Simulation summary

Crystal & Symmetry & System & experimental value & Theory & Volume [Å³/atom] \\
\hline
kieserite (MgSO$_{4}$·H$_{2}$O) & - & - & volume = 9.88 Å³/atom (diffraction) & r2SCAN+rVV10 & 9.7 \\
tetragonal Cu$_{2}$BeGeTe$_{4}$ & I$\bar{4}$2m, #121 & - & - & r2SCAN meta-GGA & 25.7 \\
monoclinic Sc$_{2}$ZrN$_{3}$ & C2/m, #12 & - & - & r2SCAN meta-GGA & 11.6 \\
Cu4Hg8Ga3TaS16 & I-4 & - & - & r2SCAN meta-GGA & 22.3 \\
orthorhombic ErRhGa & Pnma, #62 & - & - & r2SCAN meta-GGA & 18.3 \\
Rb2Zn3GeP4 & C222 & - & - & r2SCAN+rVV10 & 22.5 \\
orthorhombic Cu$_{2}$CdSiS$_{4}$ & Pmn2$_{1}$, #31 & - & volume = 19.24 Å³/atom (diffraction) & r2SCAN+rVV10 & 18.9 \\
orthorhombic Mg$_{3}$Al$_{2}$Ge$_{3}$ & Pnma, #62 & - & - & r2SCAN meta-GGA & 19.4 \\
Zr$_{2}$InN MAX phase & - & - & - & r2SCAN meta-GGA & 17.5 \\
monoclinic Sc$_{3}$Se$_{2}$S$_{2}$ & C2/m, #12 & - & - & r2SCAN+rVV10 & 21.0 \\
K2Mg2Si2O7 & P-31m & - & - & r2SCAN meta-GGA & 11.3 \\
rhombohedral Ti$_{3}$N & R$\bar{3}$c, #167 & - & - & DFT-LDA & 13.1 \\
cubic Hf$_{2}$C & Fd$\bar{3}$m, #227 & without spin polarization & - & r2SCAN meta-GGA & 16.5 \\
rhombohedral Sr$_{3}$GeN$_{3}$ & R$\bar{3}$, #148 & - & - & r2SCAN+rVV10 & 18.7 \\
Mn6Fe7 & C2/m & - & - & r2SCAN meta-GGA & 12.6 \\
RbAu2Sb2 & C2/m & - & - & r2SCAN+rVV10 & 26.6 \\
monoclinic AgAsO$_{2}$ & C2, #5 & - & - & HSE06 hybrid DFT & 17.2 \\
cubic PdAl$_{2}$ & Fm$\bar{3}$m, #225 & - & - & r2SCAN meta-GGA & 17.1 \\
monoclinic CsSiTe$_{3}$ & Cc, #9 & - & - & r2SCAN meta-GGA & 40.4 \\
K2P2S6 & Immm & - & - & r2SCAN+rVV10 & 25.2 \\
CaHf4N6 & Cmcm & - & - & r2SCAN meta-GGA & 12.7 \\
hexagonal KSnSb & P6$_{3}$mc, #186 & - & volume = 35.89 Å³/atom (diffraction) & r2SCAN+rVV10 & 35.9 \\
triclinic CuIn$_{3}$Se$_{5}$ & P1, #1 & - & - & HSE06 hybrid DFT & 27.7 \\
monoclinic Ca$_{16}$OsSi$_{7}$O$_{32}$ & Cm, #8 & - & - & r2SCAN meta-GGA & 13.9 \\
Sc2Au & Pnma & - & - & DFT (PBEsol) & 20.7 \\
monoclinic strontium yttrium niobate & P2$_{1}$/c, #14 & - & volume = 14.05 Å³/atom (293 K, diffraction) & HSE06 hybrid DFT & 14.0 \\
rhombohedral Bi$_{2}$GeS$_{4}$ & R$\bar{3}$m, #166 & - & - & HSE06+D3 & 23.1 \\
orthorhombic V$_{3}$CS & Cmcm, #63 & without spin polarization & - & r2SCAN meta-GGA & 11.2 \\
orthorhombic CuZn$_{3}$InS$_{5}$ & C222$_{1}$, #20 & - & - & HSE06 hybrid DFT & 20.6 \\
triclinic Al$_{8}$SnGe$_{7}$O$_{28}$ & P1, #1 & - & - & HSE06 hybrid DFT & 11.7 \\
ErCu4Ag & F-43m, #216 & - & - & r2SCAN meta-GGA & 14.5 \\
AgPbBiTe3 & P3m1 & - & - & r2SCAN+rVV10 & 30.8 \\